First-principles data

With r2SCAN+rVV10, we obtain for Sb4Se5S in Pmn21 a density ρ of 5.52 g/cm^3, a decomposition energy (negative if stable) of 1 meV per atom and an atomization energy per atom of 3.07 eV per atom.
Calculations on LaPdSb in F-43m, #216 (type: ZrBeSi) with derived from the RPA on a second structure type (on r2SCAN's orbitals) yield an absolute RPA energy difference relative to the ZrBeSi-type structure of 17 meV per atom.
Calculations on Cd3Be2O5 in P42/mnm, #136 with r2SCAN yield a density ρ of 6.53 g/cm^3, a decomposition energy (negative if stable) of 96 meV per atom and an atomization energy per atom of 4.35 eV per atom.
Calculations on β-InSe in P63/mmc with r2SCAN+rVV10 yield a rigidity modulus of 15 GPa and a modulus of elasticity in tension of 38 GPa.
Calculations on GaMo3O6 in Ia-3, #206 with r2SCAN+U yield a calculated VBM–CBM gap of 2.21 eV.
With r2SCAN, we obtain for NaBaGeTaO6 in F-43m a rigidity modulus of 120 GPa and a modulus of elasticity in tension of 299 GPa.
Calculations on Ba3B2Se6 in R-3c, #167 with r2SCAN yield a total magnetic moment per atom of 0.00 Bohr magnetons per atom.
With r2SCAN, we obtain for RbPO3 in Immm, #71 a cell volume per atom of 18.8 A^3/atom. Experiment gives RbPO3 (P21/c) a volume of 16.50 Å³/atom (diffraction).
With PBEsol, we obtain for full-Heusler Fe2CrGa a cell volume per atom of 11.0 A^3/atom. When it is measured, the volume is 12.35 Å³/atom (diffraction).
With r2SCAN, we obtain for V3Cr5Ag2 in P4mm a density ρ of 7.39 g/cm^3, a decomposition energy (negative if stable) of 111 meV per atom, an atomization energy per atom of 3.61 eV per atom and a density of states at the Fermi level of 0.36 per eV per atom.
Calculations on V2MoO5 in C2/c, #15 with HSE06 yield a largest local moment of 1.45 μB, a magnetization of 0.00 T and an E(lowest non-FM order) − E(FM) of -53 meV per magnetic atom.
With HSE06, we obtain for Al2BiAs in I-42d a calculated smallest direct band-gap energy E_g,dir of 1.40 eV.